{"compound": "Pd4NiCuSn2", "space_group": "Pmmm", "method": "HISS", "elastic Debye temperature θ_D [K]": 300.1}
{"compound": "CsKS", "space_group": "Pnma", "system": "on the lattice of RbKS", "method": "PBEsol", "elastic Debye temperature θ_D [K]": 185.7}
{"compound": "monoclinic Ir₆Pt", "space_group": "C2/m", "method": "r2SCAN", "elastic Debye temperature θ_D [K]": 419.4}
{"compound": "monoclinic Hf₂SnO", "space_group": "Cc", "method": "PBEsol", "remark": "doubtful: it relaxed to a cell whose proportions differ from the given one's by over 8%", "elastic Debye temperature θ_D [K]": 266.2}
{"compound": "monoclinic AlGaS₂Se", "space_group": "Cm", "method": "PBEsol", "elastic Debye temperature θ_D [K]": 284.3}
{"compound": "rhombohedral NaLaZr₂O₆", "space_group": "R3", "system": "fixed NaLaTi₂O₆ cell", "method": "PBEsol", "elastic Debye temperature θ_D [K]": 400.8}
{"compound": "orthorhombic Co₂AuAl₄", "space_group": "Imm2", "method": "r2SCAN", "elastic Debye temperature θ_D [K]": 377.3}
{"compound": "monoclinic InHfZr₂N₄", "space_group": "P2/m", "method": "PBEsol", "elastic Debye temperature θ_D [K]": 532.2}
{"compound": "rhombohedral LaMgPS", "space_group": "R-3m", "method": "PBEsol", "elastic Debye temperature θ_D [K]": 312.9}
{"compound": "tetragonal Sr₅Bi₂OSe", "space_group": "P4/mmm", "method": "SG4", "elastic Debye temperature θ_D [K]": 226.9}
{"compound": "monoclinic InAl₃N₃P", "space_group": "Cm", "method": "r2SCAN", "elastic Debye temperature θ_D [K]": 490.9}
{"compound": "rhombohedral CdSe", "space_group": "R3m", "method": "PBEsol", "elastic Debye temperature θ_D [K]": 180.2, "observed": "CdSe (P63mc): Debye temperature = 181.7 K (at 0 K)"}
{"compound": "tetragonal NbAu", "space_group": "P4/mmm", "method": "PBEsol", "elastic Debye temperature θ_D [K]": 283.4}
{"compound": "YAg5", "space_group": "C2/m", "method": "PBEsol", "remark": "doubtful: it relaxed to a cell whose proportions differ from the given one's by over 8%", "elastic Debye temperature θ_D [K]": 200.9}
{"compound": "tetragonal PtPd₂In", "space_group": "P4/mmm", "method": "PBEsol", "elastic Debye temperature θ_D [K]": 274.6}
{"compound": "tetragonal Mn₂Al", "space_group": "I4/mmm", "method": "PBEsol", "elastic Debye temperature θ_D [K]": 678.1}
{"compound": "orthorhombic Nb₆Mg₃Ag", "space_group": "Amm2", "method": "r2SCAN", "elastic Debye temperature θ_D [K]": 319.0}
{"compound": "GaAl4BAs6", "space_group": "P3m1", "method": "PBEsol", "elastic Debye temperature θ_D [K]": 380.2}
{"compound": "rhombohedral Mg₂ZrGeO₆", "space_group": "R3", "method": "r2SCAN", "elastic Debye temperature θ_D [K]": 703.6}
{"compound": "rhombohedral InTlF₆", "space_group": "R-3", "system": "fixed BiTlF₆ cell", "method": "PBEsol", "remark": "doubtful: it relaxed to a cell whose proportions differ from the given one's by over 8%", "elastic Debye temperature θ_D [K]": 234.9}
{"compound": "PtPd2Au", "space_group": "P4/mmm", "method": "PBEsol", "elastic Debye temperature θ_D [K]": 248.7}
{"compound": "Pd2Al", "space_group": "C2/m", "method": "PBEsol", "elastic Debye temperature θ_D [K]": 348.6}
{"compound": "tetragonal CuAlS₂", "space_group": "P4₂/m", "method": "r2SCAN", "elastic Debye temperature θ_D [K]": 198.7}
{"compound": "trigonal Zr₃CN₂", "space_group": "P-3m1", "method": "PET-OMat-S (machine-learned potential)", "elastic Debye temperature θ_D [K]": 640.4}
{"compound": "SnGeO4", "space_group": "Cmmm", "method": "LDA", "elastic Debye temperature θ_D [K]": 621.6}
{"compound": "tetragonal VAs₂", "space_group": "I4/mmm", "method": "r2SCAN", "elastic Debye temperature θ_D [K]": 390.9}
{"compound": "monoclinic MgCuGaTe₃", "space_group": "Cm", "system": "fixed MgCuInTe₃ cell", "method": "PBEsol", "elastic Debye temperature θ_D [K]": 207.0}
{"compound": "orthorhombic YSc₂Si₄", "space_group": "Immm", "method": "HSE06", "elastic Debye temperature θ_D [K]": 530.0}
{"compound": "orthorhombic Ca₄PbBi₂O₂", "space_group": "Pmm2", "method": "AM05", "elastic Debye temperature θ_D [K]": 244.6}
{"compound": "NbNiSi", "space_group": "P4/nmm", "method": "SevenNet-0 (machine-learned potential)", "elastic Debye temperature θ_D [K]": 342.1}
{"compound": "TiCo", "space_group": "Pnma", "method": "r2SCAN", "elastic Debye temperature θ_D [K]": 372.1, "observed": "TiCo (Pm-3m): Debye temperature = 400 K (from elastic constants, quoted from Siethoff)"}
{"compound": "monoclinic Ag₃Rh₃Ir₆Al₄", "space_group": "Cm", "method": "r2SCAN", "elastic Debye temperature θ_D [K]": 317.7}